First-principles data

In experiments on CuInTe2 (I-42d), the formation enthalpy is -0.2775 eV/atom. We ran HSE06 on copper indium ditelluride [R3m] and found that its heat of formation is -0.4 eV per atom.
We ran rVV10 on HgAsP [Cm] and found that its unit-cell parameter a is 6.047 Å, its length of lattice vector b is 3.491 Å, its c-axis lattice parameter is 7.687 Å, its crystal density is 6.500 g/cm³, its mean distance to the closest neighbouring atom is 2.773 Å and its As–neighbour distance averaged over the 3 closest atoms is 2.414 Å.
We ran PET-OMAD-S (machine-learned potential) on RhSn2 [Fm-3m] and found that its longitudinal wave speed cL in a polycrystal is 3.993 km s⁻¹, its polycrystalline shear wave velocity is 1.875 km s⁻¹ and its Debye temperature derived from elastic moduli is 227.8 K.
When Ba2GaSi [Amm2] is calculated with SevenNet-0 (machine-learned potential) (remark: without LO-TO splitting), the highest-frequency Γ mode without LO–TO splitting is 186 1/cm.
When Ru3WO8 [Immm] is calculated with MS-B86bl, the D(E) averaged from about 0.4 eV below to about 0.4 eV above EF is 0.441 states/eV per atom.
When Pd2Au [I4/mmm] is calculated with PET-OMat-S (machine-learned potential), the mean atomic volume is 16 Å³ per atom.
We ran r²SCAN+D3(BJ) on Sc4Se3SCl4 [Fmm2] (-1% biaxial strain in the (001) plane) (remark: without LO-TO splitting) and found that its highest-frequency Γ mode without LO–TO splitting is 336 1/cm.
When KNa2ZnH5 [Immm] (-0.5% biaxial strain in the (001) plane) is calculated with r2SCAN (remark: without LO-TO splitting), the highest-frequency Γ mode without LO–TO splitting is 1291 1/cm.
When Ti4AlAsN2 [P-6m2] is calculated with PBEsol, the second-order elastic constant C33 is 316.5 GPa, the second-order elastic constant C44 is 145.1 GPa, the polycrystalline Poisson's ratio ν (Hill average) is 0.233, the longitudinal wave speed cL in a polycrystal is 7.829 km s⁻¹, the polycrystalline shear wave velocity is 4.619 km s⁻¹ and the Debye temperature derived from elastic moduli is 652.4 K.
When Sr3PBr3 [Pm-3m] is calculated with SG4 (remark: without LO-TO splitting), the highest-frequency Γ mode without LO–TO splitting is 190 1/cm.
When Ca2CuO2Cl [R-3m] is calculated with PBEsol, the heat of formation is -2.3 eV per atom.
We ran PBEsol on AuInSe2 [R-3m] and found that its D(E) averaged from about 0.2 eV below to about 0.2 eV above EF is 0.111 states/eV per atom.
When K2CoF2Br2 [C2/m] is calculated with PBEsol, the mean atomic volume is 22 Å³ per atom.
We ran HSE06 on ScRhFeCd [I-4m2] (remark: doubtful: it relaxed to a cell whose proportions differ from the given one's by over 8%) and found that its total magnetic moment per atom is 0.6 μB/atom.
Experimentally, BaZnO2 (P3121) at ambient pressure has a volume of 16.84 Å³/atom (diffraction). When barium zinc oxide [Cmcm] (at 10 GPa) is calculated with PET-OMat-S (machine-learned potential), the mean atomic volume is 15 Å³ per atom.
We ran PET-OMat-S (machine-learned potential) on Ti2PdSi2 [P4/mbm] (remark: without LO-TO splitting) and found that its highest-frequency Γ mode without LO–TO splitting is 471 1/cm.